Computed values

compound, symmetry, functional, computed bandgap [eV], observed
scheelite-type KReO₄, -, an optimally tuned hybrid with spin-orbit coupling, 7.16, -
4H-SnS₂, -, HSE06+D3, 2.00, "band gap = 2.22 eV (4-layer polytype, optical absorption)"
Ca1 O5 Sn2, "Cmcm, no. 63", DFT-HSE06, 3.23, -
Ca2 La1 O6 Sb1, "P2₁/c, no. 14", DFT-HSE06, 5.35, -
MgCdSeS, P3m1, DFT-HSE06, 2.42, -
chalcopyrite CuBSe2, I-42d, DFT-HSE06, 2.39, -
As2 B1 K1 O8 Sr1, "Cc, no. 9", DFT-HSE06, 6.03, -
BeSnAsP, Cc, r2SCANh, 1.48, -
Ca2 Cu1 N2, "I4/mmm, no. 139", DFT-HSE06, 0.00, -
Al2 O4 Sr1, "P2₁/c, no. 14", DFT-HSE06, 6.16, Al2 O4 Sr1 (P21): band gap = 6.5 eV
ordered Mg₀.₇₅Zn₀.₂₅S, "P4̄3m, no. 215", DFT-HSE06, 4.08, -
Ca1 Ge3 Se4, "R3m, no. 160", HSEsol, 0.96, -
B1 Cl1 F4 Pb1, "Pmn2₁, no. 31", DD-r2SCANH with spin-orbit coupling, 6.45, -
Ga4 Ge1 Sb2 Se1, "I4̄2m, no. 121", G0W0 with spin-orbit coupling, 0.43, -
Ba1 Ca1 O6 Ti2, "Pmm2, no. 25", DFT-r2SCAN, 2.44, -
LiNbO3-type ZnTiO₃, "R3c, no. 161", DD-r2SCANH with spin-orbit coupling, 4.96, ZnTiO3 (R-3): band gap = 3.1 eV